crystal  space group  case  functional  volume [Å³/atom]  lab value
high quartz (silica)  -  P = 2.5 GPa  LDA  13.1  SiO2 (P6222) at ambient pressure: volume = 13.23 Å³/atom (diffraction)
ZrHf3Si4  Pm  -  GGA-PBE  17.4  -
Cd2SeTe  P3m1  -  BLYP  35.1  -
ordered W₀.₅Mo₀.₅S₂  P-6m2  -1.2% strain applied along the [11-20] axis  PET-OMAD-S+D3(BJ) (machine-learned potential)  16.3  -
Li₂MgSb  P6₃/mmc  -  r²SCAN  21.9  -
cubic ZrO2  Fm-3m  -  GGA-PBEsol  10.8  volume = 11.34 Å³/atom (diffraction)
ZrTiO4  C2/m  -  GGA-PBE  13.1  -
HfV₅CN₅  P3m1  -3.6% (0001) biaxial strain  LDA  8.5  -
boron antimonide (BSb)  F-43m  -  PBE+D3  18.2  -
InGaAsSb  Pmm2  -  PBE+D3  29.1  -
Cd3F2Br2Cl2  Fmmm  +1% uniaxial strain along [010]  PET-OMAD-S+D3(BJ) (machine-learned potential)  27.5  -
B₃P₂As  I-4m2  +1% strain applied along the [100] axis  r²SCAN  12.4  -
Ge3Si7  Imm2  +1.6% biaxial strain in the (001) plane  Tersoff (force field)  21.1  -
cubic lanthanum cobaltite  -  P = 3 GPa  PET-OMat-S (machine-learned potential)  11.1  LaCoO3 (Pm-3m) at ambient pressure: volume = 11.15 Å³/atom (diffraction)
PtFeNi₆  Fm-3m  +1.5% (001) biaxial strain  EAM (force field)  11.2  -
TiGe  P-3m1  -  r²SCAN  20.4  -